First-principles data

With r2SCAN+rVV10, we obtain for WVSTe3 (P3m1) (spins ferromagnetic) a volume of 23.8 Å³/atom.
Calculations on tetragonal SrAg2AuGa4 (I4/mmm, No. 139) (+2.4% uniaxial strain parallel to [001]) with r²SCAN yield a volume of 20.9 Å³/atom.
Calculations on tetragonal TiRhCu2 (I4/mmm, No. 139) (+3% uniaxial strain parallel to [100]) with BLYP yield a volume of 14.1 Å³/atom.
With EAM (force field), we obtain for D022 TaPd3 (+1.6% uniaxial strain parallel to [100]) a volume of 15.7 Å³/atom. As measured, unstrained TaPd3 (I4/mmm) has a volume of 15.01 Å³/atom (diffraction).